Within DFT-r2SCAN, PdMoO₄ (C2/c) is found to have a formation energy of -1.54 eV/atom. BiMg₂GaS₅ (P3m1) (gap: HSE06, wavelength: 500, thickness: 500) was studied in r2SCAN with independent particles and HSE06's gap, at long wavelengths, where its independent-particle refractive index in the long-wavelength limit equals 2.60 and its independent-particle birefringence Δn in the long-wavelength limit equals 0.020. NbHg (P4/nmm) was studied in DFT-r2SCAN, where its magnetic moment equals 0.00 μ_B/atom. BaAu₂ (P6/mmm) was studied in DFT-PBE, where its formation energy equals -0.76 eV/atom. Within r2SCAN+rVV10, Ni₂TiS₃ (P6₃/mmc) is found to have a formation energy of -0.92 eV/atom. Within DFT-PBE, LaScSe₃ (Pnma) is found to have a magnetic moment of 0.00 μ_B/atom. NaMn₂InS₄ (P3̄m1) (element: Mn) was studied in r2SCAN+U (U by linear response), where its energy gap at the r²SCAN+U level with its own on-site U and no intersite V equals 2.46 eV. Within DFT-PBE, Ti₂AlB₆ (P6/mmm) is found to have a V/N of 8.6 Å³ per atom. YAcO₂Cl₂ (Pmma) was studied in DFT-r2SCAN, where its formation energy equals -3.45 eV/atom. Within DFT-r2SCAN, Y₂Cu₂CdTe₅ (R3m) is found to have a formation energy of -0.94 eV/atom. In experiments on Li2CO3 (C2/c), the optical gap is 7.5 eV (roughly, between 7.1 and 7.6 eV by the onset's assumed shape, at 295 K, by reflection electron energy loss spectroscopy) and the density is 2.11 g/cm³ (monoclinic). zabuyelite (dilithium carbonate) was studied in DFT-HSE06, where its calculated lowest direct bandgap equals 7.43 eV, its volumetric mass density equals 2.09 g/cm³ and its E_compound − E_competing phases equals -235 meV atom⁻¹. Within DFT-r2SCAN, Ra2ZnWO6 (Fm-3m) is found to have a V/N of 14.0 Å³ per atom. Y₂Mn₂Co₁₅ (R3̄m) was studied in DFT-r2SCAN, where its magnetic moment equals 1.66 μ_B/atom. Experimentally, Ga2Se3 (Cc) has a volume of 24.56 Å³/atom (diffraction). Within DFT-PBE, orthorhombic gallium sesquiselenide is found to have a V/N of 26.3 Å³ per atom. Pa₂Co₃Si (P6₃/mmc) was studied in DFT-r2SCAN, where its formation energy equals -0.49 eV/atom. Within DFT-r2SCAN, CsReI2Cl2 (C2/c) is found to have a formation energy of -0.77 eV/atom.